First-principles data

HSE06 predicts that Ca2CuO3 (Immm, #71) has a mean atomic volume of 12.5 Å^3/atom. Measurements on it find a volume of 12.56 Å³/atom (diffraction).
MACE-MPA-0 (machine-learned potential) gives Zr3W2 (I4/mmm) (+0.8% uniaxial strain along [001]) a mean atomic volume of 20.0 Å^3/atom.
MS0 gives SbSeO (I4/mmm, #139) a mean atomic volume of 19.2 Å^3/atom.
PBEsol+D4 gives CmS2 (P2_1/m, #11) (-0.8% uniaxial strain along [001]) a mean atomic volume of 18.8 Å^3/atom.
MACE-MPA-0 (machine-learned potential) predicts that ZrWN2 (P-6, #174) (-3% biaxial strain in the (0001) plane) has a mean atomic volume of 11.2 Å^3/atom.
SevenNet-l3i5 (machine-learned potential) predicts that UPdSb2 (P4/nmm, #129) has a mean atomic volume of 23.0 Å^3/atom.
PET-OMat-S+D3(BJ) (machine-learned potential) gives Xe (Fmmm, #69) a mean atomic volume of 68.2 Å^3/atom.
PBEsol predicts that ordered LaTe0.5S0.5 (R-3m, #166) has a mean atomic volume of 28.3 Å^3/atom.
PBEsol predicts that LaY2ScP4 (Imma, #74) (-1.5% biaxial strain in the (001) plane) has a mean atomic volume of 21.9 Å^3/atom.
PBEsol predicts that YMnCoGe2 (I-4m2, #119) has a mean atomic volume of 15.8 Å^3/atom.
vdW-DF3-opt2 predicts that InSeBr (P6_3mc, #186) has a mean atomic volume of 28.2 Å^3/atom.
HSE06 predicts that Rb2CdZnF6 (Fm-3m) has a mean atomic volume of 15.9 Å^3/atom.